DFT results

When LaRuIr2Si2 in Imma, no. 74 is calculated with r²SCAN, the ΔEf is -0.94 eV atom⁻¹.
We ran r²SCAN on RhPd3Zn4 in Im-3m, no. 229 and found that its ΔEf is -0.59 eV atom⁻¹.
When Zr2MnCo2Ga in R-3m, no. 166 is calculated with r²SCAN, the ΔEf is -0.32 eV atom⁻¹.
When BeB3P3O13 in P1, no. 1 is calculated with r²SCAN, the ΔEf is -2.45 eV atom⁻¹.
When Na4TiO4 in P-1 is calculated with GGA-PBE, the ΔEf is -2.02 eV atom⁻¹.
We ran r²SCAN on PdZn in P2_13, no. 198 (no spin) and found that its ΔEf is -0.50 eV atom⁻¹.
When Sc6ZrAs3 in P6_3mc, no. 186 is calculated with GGA-PBE, the ΔEf is -0.88 eV atom⁻¹.
We ran r²SCAN on Rb3Mn2Fe2S6 in C2/m, no. 12 and found that its ΔEf is -1.11 eV atom⁻¹.
When InSCl in P21/m is calculated with r²SCAN, the ΔEf is -1.02 eV atom⁻¹.
When MnAlI5 in C2/c, no. 15 is calculated with r²SCAN+U+rVV10, the ΔEf is -0.74 eV atom⁻¹.
We ran r²SCAN+rVV10 on PtI2 in Im-3m, no. 229 and found that its ΔEf is -0.05 eV atom⁻¹. When PtI2 (phase not stated) is measured, the formation enthalpy is -17.15 kJ/mol (298 K).
When BaV(BO3)2 in R-3, no. 148 is calculated with r²SCAN+U, the ΔEf is -2.83 eV atom⁻¹.
When CsFe2O4 in I-4, no. 82 is calculated with r²SCAN, the ΔEf is -1.59 eV atom⁻¹.
We ran r²SCAN+U on NaFeF6 in R-3, no. 148 and found that its ΔEf is -2.18 eV atom⁻¹.
When P8Cl in C2/m, no. 12 is calculated with r²SCAN+rVV10, the ΔEf is -0.11 eV atom⁻¹.
When Cu2CoO4 in P-1, no. 2 is calculated with r²SCANh, the ΔEf is -0.89 eV atom⁻¹.
We ran r²SCAN+rVV10 on CsK2Au3Bi2 in P6_3/mmc, no. 194 and found that its ΔEf is -0.38 eV atom⁻¹.
When ordered Mg0.8Cd0.2S in C2/m, no. 12 is calculated with GGA-PBE, the ΔEf is -1.25 eV atom⁻¹.
When Ca12La in I4/m, no. 87 is calculated with GGA-PBE, the ΔEf is 0.03 eV atom⁻¹.
When Ag4Ni3MnO8 in R-3m, no. 166 is calculated with r²SCAN, the ΔEf is -1.00 eV atom⁻¹.
When CrSCl in Pmma is calculated with r²SCAN+rVV10, the ΔEf is -1.22 eV atom⁻¹.
When BaSrScOsO6 in F-43m, no. 216 is calculated with r²SCAN, the ΔEf is -2.78 eV atom⁻¹.
When FeIrSeCl5 in P-1, no. 2 is calculated with r²SCAN+U+rVV10, the ΔEf is -0.77 eV atom⁻¹.
We ran r²SCAN on BaCoO2 in Cmce, no. 64 and found that its ΔEf is -1.98 eV atom⁻¹.
We ran GGA-PBE on NaIO2F2 in Cmcm, no. 63 and found that its ΔEf is -1.41 eV atom⁻¹. When NaIO2F2 (Cmcm) is measured, the formation enthalpy is -848.7 kJ/mol (298 K, solution calorimetry).
We ran r²SCAN on Ta2W3Si4 in P21/c and found that its ΔEf is -0.20 eV atom⁻¹.
We ran r²SCAN on Cd4SnBi4 in I-4, no. 82 and found that its ΔEf is 0.13 eV atom⁻¹.
When TlBiTe2 in R-3m, no. 166 is calculated with HSE06, the ΔEf is -0.34 eV atom⁻¹.
When CaGa2 in P6_3/mmc, no. 194 is calculated with r²SCAN, the ΔEf is -0.60 eV atom⁻¹. As measured, CaGa2 (P63/mmc) has a formation enthalpy of -116 kJ/mol (give or take 0.05, at 298 K, by liquid-gallium solution calorimetry).
When ordered Ge0.25Si0.75O2 in P-4, no. 81 is calculated with GGA-PBE, the ΔEf is -2.48 eV atom⁻¹.
When KCuHgS2 in I-4m2 is calculated with r²SCAN, the ΔEf is -0.53 eV atom⁻¹.
When Nb3Mn2FeB3 in Cmcm, no. 63 is calculated with r²SCAN, the ΔEf is -0.54 eV atom⁻¹.